{"compound": "CdTi₂SnO₆", "space_group": "R3, rhombohedral", "method": "LDA", "average volume per atom [Å³/atom]": 12.1}
{"compound": "Sc₄AlGaN₆", "space_group": "C2/m, monoclinic", "method": "r2SCAN", "average volume per atom [Å³/atom]": 10.6}
{"compound": "CoPdF₄", "space_group": "Cmmm, orthorhombic", "system": "(001) biaxial strain, ε = +1.5%", "method": "CHGNet 0.3.0 (machine-learned potential)", "average volume per atom [Å³/atom]": 13.4}
{"compound": "Cd₂Zn₂SeSTe₂", "space_group": "P3m1, trigonal", "method": "PBEsol", "average volume per atom [Å³/atom]": 27.0}
{"compound": "ordered Ga₀.₆Al₀.₄Sb", "space_group": "Imm2, orthorhombic", "method": "PBEsol", "average volume per atom [Å³/atom]": 28.9}
{"compound": "barium iron tantalate", "space_group": "P4/mmm, tetragonal", "system": "pressure: 3 GPa", "method": "MACE-MPA-0 (machine-learned potential)", "average volume per atom [Å³/atom]": 13.7}
{"compound": "Nb₂FeNiS₂", "space_group": "Pm, monoclinic", "method": "PET-OMat-S (machine-learned potential)", "remark": "doubtful: it relaxed to a cell whose proportions differ from the given one's by over 8%", "average volume per atom [Å³/atom]": 14.5}
{"compound": "In₅AlN₆", "space_group": "P31m, trigonal", "method": "GFN1-xTB (tight binding)", "average volume per atom [Å³/atom]": 16.5}
{"compound": "MgCdZn₄O₆", "space_group": "P3m1, trigonal", "system": "+1% uniaxial strain parallel to [11̄00]", "method": "MACE-MPA-0 (machine-learned potential)", "average volume per atom [Å³/atom]": 13.1}
{"compound": "Fe₃CoB₂", "space_group": "Fmm2, orthorhombic", "method": "LDA", "average volume per atom [Å³/atom]": 8.3}
{"compound": "potassium hexabromoselenate", "space_group": "Fm3̄m, cubic", "system": "(001) biaxial strain, ε = +0.75%", "measured": "unstrained K2SeBr6 (Fm-3m): volume 30.91 Å³/atom (diffraction)", "method": "PBEsol", "average volume per atom [Å³/atom]": 31.0}
{"compound": "La2TaAsO8", "space_group": "Cm", "system": "-3% biaxial strain in the (001) plane", "method": "PBE", "average volume per atom [Å³/atom]": 13.3}